First-principles data

Q: What does PET-MAD-S 1.6 (machine-learned potential) give for HfTi₂Sn in Pmmm (remark: without LO-TO splitting)?
A: The maximum zone-center phonon frequency (no LO-TO splitting) is 220 cm⁻¹.

Q: What does MACE-MPA-0 (machine-learned potential) give for ScCd₃AlO₆ in R3m (at 12 GPa) (remark: without LO-TO splitting)?
A: The maximum zone-center phonon frequency (no LO-TO splitting) is 691 cm⁻¹.

Q: What does DFT (PBEsol) give for InAl4N4Sb in R3m (remark: without LO-TO splitting)?
A: The maximum zone-center phonon frequency (no LO-TO splitting) is 828 cm⁻¹.

Q: What does DFT (PBEsol) give for B₃N₂P in I4̄m2 (at 3 GPa) (remark: without LO-TO splitting)?
A: The maximum zone-center phonon frequency (no LO-TO splitting) is 1045 cm⁻¹.

Q: What does Stillinger-Weber (force field) give for Cd₃Zn₂Te₅ in R3m (remark: without LO-TO splitting)?
A: The maximum zone-center phonon frequency (no LO-TO splitting) is 266 cm⁻¹.

Task: estimate the r2SCAN meta-GGA result for Cu₃NiAl₈ in Pm3̄m (remark: without LO-TO splitting).
Answer: maximum zone-center phonon frequency (no LO-TO splitting) 335 cm⁻¹

Q: What does r2SCAN meta-GGA give for TiBiS₂ in P6̄m2 (+5.4% shear strain between [11-20] and [0001]) (remark: without LO-TO splitting)?
A: The maximum zone-center phonon frequency (no LO-TO splitting) is 390 cm⁻¹.

Q: What does optPBE-vdW give for CsBaBr₃ in Pnma (remark: without LO-TO splitting)?
A: The maximum zone-center phonon frequency (no LO-TO splitting) is 144 cm⁻¹.

Task: estimate the DFT (PBEsol) result for Ga₂AlP₃ in C222 (remark: without LO-TO splitting).
Answer: maximum zone-center phonon frequency (no LO-TO splitting) 444 cm⁻¹

Task: estimate the r2SCAN meta-GGA result for PdCo₈ in I4/mmm (remark: without LO-TO splitting).
Answer: maximum zone-center phonon frequency (no LO-TO splitting) 273 cm⁻¹

Q: What does r2SCAN meta-GGA give for carobbiite (KF) (+1.6% biaxial strain in the (111) plane) (remark: without LO-TO splitting)?
A: The maximum zone-center phonon frequency (no LO-TO splitting) is 192 cm⁻¹.
Experiment gives unstrained KF (Fm-3m) a highest zone-centre phonon of 185.8 cm⁻¹.

Q: What does HISS give for Pt₉Al₂Sn in P3̄m1 (remark: without LO-TO splitting)?
A: The maximum zone-center phonon frequency (no LO-TO splitting) is 237 cm⁻¹.

Q: What does PET-MAD-S 1.6 (machine-learned potential) give for AuCd-type MoPt (-0.5% uniaxial strain along [001]) (remark: without LO-TO splitting)?
A: The maximum zone-center phonon frequency (no LO-TO splitting) is 219 cm⁻¹.

Q: What does DFT (PBEsol) give for Cd₈S₆TeSe in Pm (on the lattice of Hg8S6TeSe) (remark: without LO-TO splitting)?
A: The maximum zone-center phonon frequency (no LO-TO splitting) is 277 cm⁻¹.

Task: estimate the r2SCAN meta-GGA result for AlBAs₂ in P4̄m2 (-1% biaxial strain in the (001) plane) (remark: without LO-TO splitting).
Answer: maximum zone-center phonon frequency (no LO-TO splitting) 620 cm⁻¹

Q: What does DFT-LDA give for ZrPtGe in F4̄3m (remark: without LO-TO splitting)?
A: The maximum zone-center phonon frequency (no LO-TO splitting) is 218 cm⁻¹.

Q: What does rVV10 give for Sc₂B in P3̄m1 (on the lattice of Sc2C) (remark: without LO-TO splitting)?
A: The maximum zone-center phonon frequency (no LO-TO splitting) is 525 cm⁻¹.

Q: What does DFT (PBEsol) give for Sc₂PbSnO₆ in R3̄ (remark: without LO-TO splitting)?
A: The maximum zone-center phonon frequency (no LO-TO splitting) is 668 cm⁻¹.

Task: estimate the r2SCAN meta-GGA result for HfO₂ in P4₂/nmc (remark: without LO-TO splitting).
Answer: maximum zone-center phonon frequency (no LO-TO splitting) 688 cm⁻¹
Measurements on HfO2 (P21/c) find a highest zone-centre phonon of 773 cm⁻¹ (Raman scattering).

Q: What does DFT (PBEsol) give for Nb₅Cr in P4/mmm (remark: without LO-TO splitting)?
A: The maximum zone-center phonon frequency (no LO-TO splitting) is 249 cm⁻¹.

Task: estimate the PET-OMat-S (machine-learned potential) result for MgCd₂WO₆ in R3 (remark: without LO-TO splitting).
Answer: maximum zone-center phonon frequency (no LO-TO splitting) 769 cm⁻¹

Q: What does DFT (PBEsol) give for BeS in P42/mnm (remark: without LO-TO splitting)?
A: The maximum zone-center phonon frequency (no LO-TO splitting) is 631 cm⁻¹.

Task: estimate the SevenNet-0 (machine-learned potential) result for Sr₃CaN₂Br₂ in R3̄m (remark: without LO-TO splitting).
Answer: maximum zone-center phonon frequency (no LO-TO splitting) 335 cm⁻¹

Q: What does r2SCAN+D3(BJ) give for Na₂AgAsO₄ in I4̄ (remark: without LO-TO splitting)?
A: The maximum zone-center phonon frequency (no LO-TO splitting) is 789 cm⁻¹.

Q: What does DFT (PBEsol) give for SrMg₂Se₃ in Immm (remark: without LO-TO splitting)?
A: The maximum zone-center phonon frequency (no LO-TO splitting) is 247 cm⁻¹.

Q: What does r2SCAN meta-GGA give for Mo₂PtCu in Pmm2 (remark: without LO-TO splitting)?
A: The maximum zone-center phonon frequency (no LO-TO splitting) is 235 cm⁻¹.

Task: estimate the PET-OMAD-S (machine-learned potential) result for hcp Rh in P6₃/mmc (remark: without LO-TO splitting).
Answer: maximum zone-center phonon frequency (no LO-TO splitting) 244 cm⁻¹

Q: What does PET-OMat-S (machine-learned potential) give for VIr₂Zn in P4/mmm (+1% biaxial strain in the (001) plane) (remark: without LO-TO splitting)?
A: The maximum zone-center phonon frequency (no LO-TO splitting) is 272 cm⁻¹.

Q: What does r2SCAN+D4 give for RbIO₃ in R3m (on the lattice of CsIO3) (remark: without LO-TO splitting)?
A: The maximum zone-center phonon frequency (no LO-TO splitting) is 762 cm⁻¹.

Q: What does DFT (PBEsol) give for CaLa₂AgAl₃Ge₂ in Amm2 (remark: without LO-TO splitting)?
A: The maximum zone-center phonon frequency (no LO-TO splitting) is 264 cm⁻¹.

Q: What does MACE-MPA-0 (machine-learned potential) give for InFeB2O6 in R-3 (-2% uniaxial strain along [11-20]) (remark: not the ground state; without LO-TO splitting)?
A: The maximum zone-center phonon frequency (no LO-TO splitting) is 1155 cm⁻¹.

Task: estimate the rVV10 result for MgZnI₃Br in P1 (remark: without LO-TO splitting).
Answer: maximum zone-center phonon frequency (no LO-TO splitting) 292 cm⁻¹